At the DFT (PBE) level, CrZn2Te3 [Imm2] shows a unit-cell parameter a of 4.330 Å, a b lattice parameter of 13.21 Å, a c of 6.269 Å, a density ρ of 5.239 g/cm^3, an average nearest-neighbor distance of 2.678 Å and a shortest bond length from Te to its first coordination sphere of 2.674 Å.
According to RPBE, CdScInO4 [R3m] (+1.5% uniaxial strain along [0001]) has a theoretical bandgap of 1.29 eV.
At the DFT (PBEsol) level, MoMnZnAl₉ [P-6m2] shows a density of states within about 0.4 eV of the Fermi energy of 0.459 states/eV per atom, a spin polarisation in the vicinity of the Fermi level of -11.00 % and a maximum atom-resolved spin moment of 1.542 μB.
At the LAK level, MnSiN2 [Pna21] (+1% biaxial strain in the (010) plane) shows a magnetization M of 0.00 Bohr magnetons per atom.
At the DFT (PBEsol) level, NaLaZr₂O₆ [Amm2] shows a hole conductivity effective mass (directional harmonic mean) of 1.458 m_e.
According to DFT (PBEsol), HfZrSi₂O₈ [C2/m] (remark: doubtful) has an electron band mass of 1.18 m_e.
According to PET-MAD-S 1.6+D3(BJ) (machine-learned potential), Cd4TeS3 [P-43m] (+0.8% uniaxial strain along [111]) has an atomic volume of 27.2 Å3/atom.
According to PBE0@PBE, ordered Ga₀.₅Al₀.₅Sb [P3m1] has a theoretical bandgap of 1.40 eV.
According to DFT (PBE), tetragonal PbTiO₃ (+0.5% biaxial strain in the (001) plane) has a static dielectric constant κ of 34.6. When unstrained PbTiO3 (P4mm) is measured, the static permittivity is 200 (ceramic, approximate).
At the r2SCAN meta-GGA level, RuNb₂N₃ [P-62m] shows an atomic volume of 10.7 Å3/atom.
According to DFT-LDA, a sheet of Zr2Se3S3 (+2% biaxial strain in its plane) has an average nearest-neighbor distance of 2.408 Å, a z_max − z_min of the atomic positions of 6.083 Å, a shortest bond length from Se to its first coordination sphere of 2.241 Å and a distance from selenium to the furthest atom in its first coordination sphere of 2.815 Å.
At the DFT (PBE) level, SrCeCuO₄ [I4mm] (at 5 GPa) shows a theoretical bandgap of 0.00 eV.
According to r2SCAN meta-GGA, TiTaRu₂ [Fm-3m] has a Poisson's ratio (Voigt–Reuss–Hill average) of 0.350, an isotropic aggregate VP of 5.531 km s⁻¹, a transverse sound velocity vt of the polycrystalline aggregate of 2.654 km s⁻¹ and a Debye temperature ΘD from the average sound velocity of 359.2 K.
At the DFT (PBE) level, Si₄GeC₃ [P-43m] (-2% uniaxial strain along [111]) shows an atomic volume of 12.7 Å3/atom.
At the r2SCAN meta-GGA level, SrCo₂Ti₂O₈ [R-3] shows a magnetization M of 0.00 Bohr magnetons per atom.
According to DFT-LDA, 4H-Ge [P63/mmc] (+1.5% biaxial strain in the (0001) plane) has a strain-induced change in total energy of 5.144 meV atom⁻¹ and an average in-plane stress (tensile positive) of 2.363 GPa.
According to DFT (PBE), VWCN [Pmm2] has a heat of formation of -0.52 eV/atom.
At the optB88-vdW level, ordered Sn₀.₂₅Ge₀.₇₅O₂ [P2] (+2% uniaxial strain along [001], other dimensions held) shows an electron band mass of 0.15 m_e.
At the DFT-LDA level, W₂SSeTe₂ [P3m1] (at 0.5 GPa) shows a hole conductivity effective mass (directional harmonic mean) of 0.943 m_e.
At the DFT-LDA level, NaCuSe [P4/nmm] (+2% uniaxial strain along [110]) shows a minimum optical phonon frequency ω_min at the Γ point (imaginary modes negative) of 42.41 1/cm.
At the HSE06@PBE level, HfO2 [P42/nmc] (-2% biaxial strain in the (001) plane) shows a theoretical bandgap of 6.50 eV. When unstrained HfO2 (P21/c) is measured, the band gap is 5.9 eV.
According to r2SCAN meta-GGA, HfMoN₂ [P-6m2] (+0.75% shear strain between [11-20] and [0001]) has a theoretical bandgap of 0.00 eV.
At the MACE-MPA-0 (machine-learned potential) level, SrPbSn₂O₆ [I4mm] shows an atomic volume of 14.1 Å3/atom.
According to DFT (PBEsol), NaCsGeCl₆ [F-43m] (-0.8% biaxial strain in the (110) plane) has an atomic volume of 29.0 Å3/atom.